We ran PBE on tetragonal silver thiogallate (biaxially strained by +1% in the (001) plane) and found that its average volume per atom is 22.5 Å³/atom. In experiments on unstrained AgGaS2 (I-42d), the volume is 21.15 Å³/atom (diffraction).

When BAlSb2 (P-4m2, no. 115) is calculated with MACE-MPA-0 (machine-learned potential), the average volume per atom is 23.8 Å³/atom.

When h-Al2Ti (+1.2% [100] uniaxial strain) is calculated with MEAM (force field), the average volume per atom is 16.5 Å³/atom. In experiments on unstrained Al2Ti (Cmmm), the volume is 16.09 Å³/atom (diffraction).

When ordered SnS0.5Se0.5 (R-3m, no. 166) (biaxially strained by -1.5% in the (11-20) plane) is calculated with PET-OMat-S (machine-learned potential), the average volume per atom is 25.9 Å³/atom.

We ran PET-MAD-S 1.6 (machine-learned potential) on ordered InAs0.5Sb0.5 (P3m1, no. 156) and found that its average volume per atom is 31.6 Å³/atom.

When copper thiophosphate (Pm, no. 6) is calculated with PET-OMAD-S (machine-learned potential), the average volume per atom is 17.0 Å³/atom. When Cu3PS4 (Pmn21) is measured, the volume is 17.52 Å³/atom (diffraction).

We ran vdW-DF-C09 on lithium bismuth lead oxide (LiBiPb2O6) (R3, no. 146) (biaxially strained by -1.5% in the (0001) plane) and found that its average volume per atom is 14.0 Å³/atom.

When orthorhombic barium fluoride is calculated with PET-OMat-S (machine-learned potential), the average volume per atom is 18.8 Å³/atom. When BaF2 (Fm-3m) is measured, the volume is 19.86 Å³/atom (diffraction).

When iridium cobalt silicide (IrCoSi2) (P21, no. 4) is calculated with PBE, the average volume per atom is 12.3 Å³/atom.

When rubidium potassium indium fluoride (Rb2KInF6) (Fm-3m, no. 225) is calculated with r2SCAN, the average volume per atom is 19.0 Å³/atom. Measurements on Rb2KInF6 (Fm-3m) find a volume of 18.78 Å³/atom (298 K, diffraction).

When ordered KTa0.5Nb0.5O3 (Fm-3m, no. 225) is calculated with PBEsol, the average volume per atom is 12.7 Å³/atom.

We ran PBE on nickel manganese germanide (Ni4MnGe3) (I4/mmm, no. 139) (remark: doubtful) and found that its average volume per atom is 12.3 Å³/atom.